DFT results

| Compound | Space group | Functional | Result | expt. |
|---|---|---|---|---|
| Cs₂KOCl | P4/mmm | GGA-PBEsol | enthalpy of formation -1.38 eV atom⁻¹ | - |
| Ba₃MgTa₂O₉ | P3̄m1 | HSE | cell volume per atom 13.6 Å³/atom | volume 13.65 Å³/atom (diffraction) |
| 1T-HfS₂ | - | r²SCAN+D3(BJ) | cell volume per atom 22.4 Å³/atom | - |
| Y₂Mn₂FeCoGe₄ | C222 | PET-OMat-S (machine-learned potential) | polycrystalline shear wave velocity 2.747 km s⁻¹; Debye temperature derived from elastic moduli 357.7 K | - |